Ca5 Sn1 Te6 [#164]
functional: HSE06+D3
calculated minimum direct energy gap: 1.99 eV
calculated band gap with SOC: 1.48 eV
mass per unit volume: 4.91 g/cm3
formation energy ΔE_cp relative to the most competing phases: 19 meV/atom

LiCuBeSnS4 [Pc]
functional: HSE06
calculated minimum direct energy gap: 2.65 eV
mass per unit volume: 3.55 g/cm3

Al1 Cu1 La2 O6 [#148]
functional: HSE06
calculated minimum direct energy gap: 2.46 eV
calculated band gap with SOC: 2.39 eV

Cs1 Mo2 Rb1 Sb3 Se3 Tc3 W1 [#11]
functional: HSE06
calculated minimum direct energy gap: 0.43 eV

H1 K1 Mg2 O12 Rh1 Sb3 [#2]
functional: r²SCAN
calculated minimum direct energy gap: 0.87 eV

As1 Nd3 Te3 [#214]
functional: HSE06
remark: 4f levels left out
calculated minimum direct energy gap: 0.46 eV

Li1 O6 Pb1 Ta1 Zn1 [#146]
functional: HSE06
calculated minimum direct energy gap: 3.60 eV
calculated band gap with SOC: 3.48 eV

Li4 O5 U1 [#87]
functional: HSE06
calculated minimum direct energy gap: 4.10 eV

Cs1 Cu6 O8 [#137]
functional: r²SCAN
calculated minimum direct energy gap: 0.66 eV

Gd3 N11 Si6 [#100]
functional: HSE06
calculated minimum direct energy gap: 4.15 eV

Ba1 O3 Zn2 [#36]
functional: HSE06
calculated minimum direct energy gap: 3.59 eV
calculated band gap with SOC: 3.58 eV

beta-MoO₃
functional: HSE06
calculated minimum direct energy gap: 2.97 eV
mass per unit volume: 4.34 g/cm3
formation energy ΔE_cp relative to the most competing phases: 6 meV/atom
measured: MoO3 (orthorhombic alpha-MoO3, Pnma): smallest direct gap = 3.2 eV (nanostructure, diffuse reflectance spectroscopy); MoO3 (orthorhombic, Pnma): density = 4.692 g/cm³